When InGa2N3 (Imm2) is calculated with r2SCAN, the ρ is 6.485 g cm⁻³, the mean nearest-neighbour (NN) spacing is 1.977 Å, the a is 3.281 Å, the unit-cell parameter b is 9.892 Å, the lattice parameter c is 4.676 Å and the mean bond length between the N site and its 4 nearest neighbours is 2.022 Å.
When Cr4Pd (Fmmm) is calculated with PBEsol, the ρ is 8.742 g cm⁻³, the mean nearest-neighbour (NN) spacing is 2.404 Å, the a is 2.884 Å, the unit-cell parameter b is 4.108 Å, the lattice parameter c is 20.17 Å and the mean bond length between the Cr site and its 14 nearest neighbours is 2.644 Å.
When NbS2Br2 (P-1) is calculated with r2SCAN+D3(BJ), the ρ is 4.305 g cm⁻³, the mean nearest-neighbour (NN) spacing is 2.394 Å, the a is 6.563 Å, the unit-cell parameter b is 6.570 Å, the lattice parameter c is 7.263 Å and the average first-shell bond length around the S site is 2.011 Å. When it is measured, a = 6.52, b = 6.58, c = 7.25 Å (on the paper's own axes).
We ran r2SCAN on In4P3Sb (I-42m) and found that its ρ is 5.020 g cm⁻³, its mean nearest-neighbour (NN) spacing is 2.594 Å, its a is 6.069 Å, its lattice parameter c is 12.10 Å and its mean bond length between the In site and its 4 nearest neighbours is 2.629 Å.